mullite-type Bi2Al4O9: calculated and measured properties

Highest zone-center phonon (calculated without LO-TO splitting)
- measured: 922 cm⁻¹ (powder, FTIR absorption peak)
- calculated, r²SCAN0: 948 cm⁻¹
- calculated, r2SCAN: 927 cm⁻¹
- calculated, HSE06: 934 cm⁻¹

Volume
- measured: 11.91 Å³/atom (300 K, diffraction)
- measured: 11.90 Å³/atom (diffraction)
- measured: 11.91 Å³/atom (diffraction)
- measured: 11.87 Å³/atom (diffraction)
- calculated, HSE06: 11.93 Å³/atom
- calculated, PBE: 12.36 Å³/atom
- calculated, r²SCAN+rVV10: 11.81 Å³/atom
- calculated, r2SCAN: 11.94 Å³/atom
- calculated, the RPA on the volume (on r²SCAN's orbitals): 12.02 Å³/atom
- calculated, PET-MAD-S 1.6 (machine-learned potential): 11.92 Å³/atom
- calculated, r²SCAN0: 11.71 Å³/atom
- calculated, PET-OMat-S+D3(BJ) (machine-learned potential): 11.95 Å³/atom
- calculated, PET-OMAD-S (machine-learned potential): 11.92 Å³/atom
- calculated, PBEsol: 11.93 Å³/atom

Density
- measured: 6.12 g/cm³
- calculated, PBE: 6.002 g/cm³
- calculated, HSE06: 6.21 g/cm³
- calculated, PBEsol: 6.215 g/cm³
- calculated, r²SCAN0: 6.33 g/cm³
- calculated, r²SCAN+rVV10: 6.28 g/cm³
- calculated, r2SCAN: 6.21 g/cm³
- calculated, derived from the RPA on the volume (on r²SCAN's orbitals): 6.171 g/cm³